Simulation summary

Calculations on cesium silver indium chloride double perovskite [Fm-3m, no. 225] with hybrid DFT (HSE06) yield a computed band gap of 2.6 eV.
Calculations on rutile stannic oxide with BLYP yield a lattice constant a of 4.880 Å and a lattice constant c of 3.265 Å. As measured, it has a = 4.73, c = 3.18 Å (cassiterite).
With DFT (LDA), we obtain for wurtzite-derived beryllium silicon nitride a computed least direct gap of 5.12 eV.
With MS2, we obtain for neodymium tetraboride [P4/mbm, no. 127] a lattice constant a of 7.182 Å and a lattice constant c of 4.096 Å. Experimentally, it has a = 7.219, c = 4.102 Å (tetragonal).
With HSE06+D3, we obtain for LiYbW<sub>2</sub>O<sub>8</sub> [P2/c, no. 13] a volume of 12 Å³/atom. Experiment gives LiYbW2O8 (P2/c) a volume of 11.82 Å³/atom (diffraction).
With BEEF-vdW, with its ensemble's spread, we obtain for B1 ferrous oxide a formation energy of -0.9 eV/atom. In experiments on FeO (Fm-3m), the formation enthalpy is -272 kJ/mol, or -1.41 eV/atom (wüstite, 298.15 K, actual composition about Fe0.95O).
With BEEF-vdW, we obtain for chalcopyrite silver gallium diselenide an isotropic shear modulus of 15.2 GPa, an isotropic Young's modulus of 41.0 GPa, an isotropic Poisson's ratio of 0.348, an elastic constant C11 of 61.0 GPa, an elastic constant C12 of 37.8 GPa and an elastic constant C13 of 38.3 GPa. Experimentally, AgGaSe2 (I-42d) has a C11 of 80.1 GPa (inelastic neutron scattering), a C12 of 51.6 GPa (inelastic neutron scattering) and a C13 of 52.6 GPa (inelastic neutron scattering).
Calculations on KAg<sub>11</sub>V<sub>4</sub>O<sub>16</sub> [Pbca, no. 61] (using the r²SCAN-relaxed structure) with G0W0 from r²SCAN, plus r²SCAN's shift by spin-orbit coupling yield a computed least direct gap of 2.11 eV.
With rev-vdW-DF2, we obtain for orthorhombic antimony(III) selenide a volume of 28 Å³/atom. In experiments on it, the volume is 27.09 Å³/atom (diffraction).
With hybrid DFT (HSE06), we obtain for orthorhombic silver niobium oxide [Pbcm, no. 57] (using the r²SCAN-relaxed structure) a computed band gap of 3.1 eV. In experiments on AgNbO3 (Pbcm), the optical gap is 2.8 eV (roughly, at an unstated temperature, by optical absorption, on a polycrystal).
With RPBE, we obtain for 1T-TiSe2 [P-3m1] (remark: it relaxed far from the starting structure) a formation energy of -1.1 eV/atom.
With r²SCAN+D3, we obtain for α-titanium [P6<sub>3</sub>/mmc, no. 194] a lattice constant a of 2.913 Å and a lattice constant c of 4.601 Å. When Ti (P63/mmc) is measured, a = 2.95, c = 4.72 Å.
Calculations on K<sub>2</sub>CuIn<sub>3</sub>Se<sub>6</sub> [C2/c, no. 15] with r²SCANh yield a computed least direct gap of 1.79 eV.
Calculations on chalcopyrite cadmium germanium arsenide with HSE06+D3 yield a volume of 24 Å³/atom.
With RPBE, we obtain for GdRh2Si2 [I4/mmm] a formation energy of -1.1 eV/atom.
With MS2, we obtain for akimotoite (MgSiO3) [R-3] a bulk modulus of 211 GPa. Measurements on it find a bulk modulus of 212 GPa (ilmenite structure, 298 K, adiabatic).
Calculations on RbBa<sub>2</sub>P<sub>5</sub>O<sub>15</sub> [Pc, no. 7] with rev-vdW-DF2 yield a formation energy of -2.6 eV/atom.
Calculations on TlAsSe2 [No. 14] with r²SCAN+rVV10 yield a lattice constant a of 6.258 Å, a lattice constant b of 23.682 Å, a lattice constant c of 12.416 Å and a cell angle β of 107.32 degrees.
Calculations on B1 lead(II) telluride with vdW-DF2 yield a formation energy of -0.5 eV/atom. Experiment gives PbTe (Fm-3m) a formation enthalpy of -16.7 kcal/mol (altaite).
With PBE+D3, we obtain for rutile MnF2 [P42/mnm] (remark: D3 may have made this false) a spin moment of Mn of 4.14 μB. Measurements on it find an ordered moment of 5 μB (rutile, for Mn).
Calculations on C15 HfZn2 [Fd-3m] with PBE+D3 yield a longitudinal speed of sound of 4.44 km/s, a transverse speed of sound of 2.50 km/s and a Debye temperature of 329 K. Experimentally, it has a Debye temperature of 289 K (calorimetric, low-temperature thermal measurement).
Calculations on AlB2-type scandium diboride with DFT (PBEsol) yield a bulk modulus of 201 GPa. In experiments on it, the bulk modulus is 196 GPa (powder, high-pressure X-ray diffraction).
Calculations on LiMgVO<sub>4</sub> [Cmcm, no. 63] with r²SCAN0 yield a formation energy of -2.8 eV/atom.
Calculations on cobalt disulfide [Pa-3, no. 205] with vdW-DF2 yield a computed band gap of 0.0 eV. Experimentally, it has a band gap of 0 eV (a metal, no gap).
Calculations on monoclinic CuO [C2/c] with r²SCAN+D4 yield a spin moment of Cu of 0.58 μB. Experiment gives it an ordered moment of 0.65 μB (for Cu).
With vdW-DF3-opt2, we obtain for Ca<sub>3</sub>Fe<sub>2</sub>Si<sub>3</sub>O<sub>12</sub> garnet a formation energy of -2.8 eV/atom. As measured, it has a formation enthalpy of -5758.9 kJ/mol (andradite, 298 K).
With OFR2, we obtain for ferrous bromide [P-3m1, no. 164] a spin moment of Fe of 3.46 μB. In the lab, it shows an ordered moment of 3.9 μB (for Fe).
Calculations on B6P [R-3m] with optB86b-vdW yield a volume of 9 Å³/atom.
Calculations on alpha-chromium metal with MS2 yield a lattice constant a of 2.895 Å. Experiment gives it a = 2.89 Å (bcc).
With vdW-DF2, we obtain for Na7Co2O6 [C2/c] a lattice constant a of 14.787 Å, a lattice constant b of 5.812 Å, a lattice constant c of 10.729 Å and a cell angle β of 105.21 degrees.
With r²SCAN, corrected for spin-orbit coupling, we obtain for Heusler Ni<sub>2</sub>VSn [Fm-3m, no. 225] a formation energy of -0.1 eV/atom.
Calculations on chalcopyrite zinc germanium arsenide with vdW-DF2 yield a longitudinal speed of sound of 4.31 km/s, a transverse speed of sound of 2.56 km/s and a Debye temperature of 284 K. Experimentally, it has a transverse speed of sound of 2.73 km/s and a Debye temperature of 263 K (from elastic constants).